First-principles data

When an ultrathin sheet of SnPtS₄ [C2/m] (layer number N = 1) is calculated with HSE06@PBE, the conduction band minimum below the vacuum level is 4.64 eV.
When the Co₃Cu₂(001) surface [C2/m] (11.8 Å thick layer) is calculated with DFT (PBEsol), the total magnetic moment per atom is 0.97 μB per atom.
When KNa₃Te₂O₆ [P3̄] is calculated with DFT (PBEsol), the cell volume per atom is 16.1 Å^3/atom.
When Te replacing Se (TeSe) in Rb₅CuSe₃ [P31m] (site fraction 1/9) is calculated with HSE06 hybrid DFT, the calculated largest eigenvalue gap in the neighborhood of the Fermi level is 1.399 eV and the calculated E_gap (HOMO-LUMO) is 1.399 eV.
We ran revPBE on a film with its surfaces parallel to the (110) planes of HfC (hafnium(IV) carbide) (≈14 Å thick, Hf → Ta substitution at the outermost Hf sites) and found that its density of states within about 0.2 eV of the Fermi energy is 0.316 states/eV per atom.
When a neutral interstitial H atom (Hᵢ) in RuCuAl₄ [I422] (24-atom simulation cell) is calculated with DFT (PBEsol), the density of states within about 0.4 eV of the Fermi energy is 0.450 states/eV per atom.
When Ga replacing Sn (GaSn) (site 1 of 2) in BeCdSn₂P₄ [I4̄] (site fraction 1/8) is calculated with DFT (PBE), the energy of substitution is -0.06 eV.
When a neutral Nb-on-Ta antisite (NbTa) (site 1 of 2) in Ta₃NbC₄ [Pmmm] (32-atom simulation cell) is calculated with optB88-vdW, the density of states within about 0.4 eV of the Fermi energy is 0.323 states/eV per atom.
When the (11-20) surface of PrHg2 [P6/mmm] (5.1 Å film) is calculated with DFT (PBE) (remark: not the ground state), the mean nearest-neighbor separation is 3.270 Å, the height difference between the highest and lowest nuclei in the film is 3.128 Å and the separation of the closest pair of atoms is 3.252 Å.
We ran HSE03 on the GeSi₂N₄(010) surface [P2₁/m] (7.4 Å thick layer) and found that its calculated minimum direct energy gap is 1.949 eV.
We ran DFT (PBEsol) on the In₂Ga₂AlP₅(010) surface [Cm] (6.0 Å thick layer) and found that its conduction band minimum below the vacuum level is 4.93 eV.
We ran PET-MAD-S 1.6 (machine-learned potential) on As replacing Te (AsTe) in WHfS₂Te₂ [P6̄m2] (site fraction 1/8) (remark: doubtful: it includes the strain energy of another functional's geometry) and found that its energy of substitution is 0.47 eV.
We ran SevenNet-l3i5 (machine-learned potential) on SnSiO₄ [Cc] and found that its formation energy per atom is -2.02 eV atom⁻¹.
When ZnSiN₂ (zinc silicon nitride) [P3m1] is calculated with DFT (PBE) (remark: without LO-TO splitting), the highest phonon wavenumber at q = 0 (without LO–TO splitting) is 986 cm-1.
We ran revPBE on the HgZnS₂(112̄0) surface [P3m1] (7.9 Å thick layer) and found that its calculated minimum direct energy gap is 1.691 eV.
When Ge substituting for As in Rb3As [P63/mmc] (1 in 6) is calculated with DFT (PBE) (remark: doubtful), the density of states within about 0.4 eV of the Fermi energy is 0.336 states/eV per atom.
We ran EAM (force field) on FeCu3 [P4/mmm] (remark: without LO-TO splitting) and found that its highest phonon wavenumber at q = 0 (without LO–TO splitting) is 277 cm-1.
We ran HSE06 hybrid DFT on P replacing O (PO) (next to 1 Si) in HfSiO₄ (hafnium(IV) silicate) [P6̄m2] (site fraction 1/24) and found that its calculated E_gap (HOMO-LUMO) is 2.410 eV, its net spin magnetisation per cell is 1 Bohr magnetons and its highest spin moment of any atom is 0.351 Bohr magnetons.
When a neutral Se-on-S antisite (site 2 of 3) in W2S3Se [P-3m1] (36-atom cell, from the pure elements) is calculated with r2SCAN meta-GGA (remark: doubtful: it includes the strain energy of another functional's geometry), the formation energy E_f is 0.48 eV.
When the Ga₃P₂As(100) surface [I4̄m2] (3.9 Å thick layer) is calculated with DFT (PBE), the conduction band minimum below the vacuum level is 3.54 eV.
When a neutral native Al interstitial (Alᵢ) in Al₃PAs₂ [Imm2] (30-atom simulation cell) is calculated with DFT (PBE), the largest atomic shift in the host crystal is 0.242 Å.
When a film with its surfaces parallel to the (100) planes of TiSi (titanium monosilicide) (≈10 Å thick, Si → Al substitution at the outermost Si sites) is calculated with DFT (PBE), the mean nearest-neighbor separation is 2.491 Å, the vertical distance between the top and bottom atoms is 8.373 Å and the shortest interatomic distance between a substituted site and the remainder of the film is 2.464 Å.
When a (100) slab of MgSiO₃ (magnesium metasilicate) [C2/m] (5.2 Å thick layer) is calculated with MACE-MPA-0 (machine-learned potential), the surface energy per unit area is 0.82 J m-2.
When a neutral N vacancy (site 2 of 2) in beta-Sn3N4 [P63/m] (28-atom cell) is calculated with vdW-DF-C09 (remark: doubtful), the net spin magnetisation per cell is 0.308 Bohr magnetons and the highest spin moment of any atom is 0.061 Bohr magnetons.
When the (10-10) surface of wurtzite CdSe [P63mc] (14.9 Å film) is calculated with DFT (PBE), the IP is 5.64 eV. As measured, CdSe (P63mc) has an ionisation energy of 6.65 eV.
We ran DFT (PBEsol) on Mn₂CdSi [P4/mmm] and found that its unit-cell parameter a is 2.729 Å and its lattice constant c is 7.183 Å.
We ran DFT (PBEsol) on the Ni₂MnGa(100) surface [I4/mmm] (3.7 Å thick layer) and found that its density of states within about 0.2 eV of the Fermi energy is 0.587 states/eV per atom, its spin polarization near E_F is -8.04 % and its highest spin moment of any atom is 3.708 Bohr magnetons.
We ran WC on MoWS4 [P-6m2] and found that its calculated largest eigenvalue gap in the neighborhood of the Fermi level is 0.754 eV and its calculated E_gap (HOMO-LUMO) is 0.754 eV. In experiments on MoWS4 (alloy, P63/mmc), the band gap is 1.4 eV (photoluminescence at ambient conditions).
When Co₂SbAsS₂ [P2₁] is calculated with DFT (PBE), the m_h* (harmonic average over directions) is 0.526 m_e.
When a neutral Al vacancy (VAl) (next to 6 Al and 6 Ni) in Ni₃Al₅ [C2/m] (supercell of 32 atoms, under aluminum-rich conditions) is calculated with DFT (PBEsol), the formation energy E_f is 0.83 eV.
We ran DFT-LDA on Si substituting for Ge in B20 CoGe [P213] (1 in 16) and found that its energy of substitution is -0.71 eV.
We ran MACE-MPA-0 (machine-learned potential) on the CsCl-type RhIn(110) surface [Pm3̄m] (13.5 Å thick layer) and found that its surface energy per unit area is 1.08 J m-2.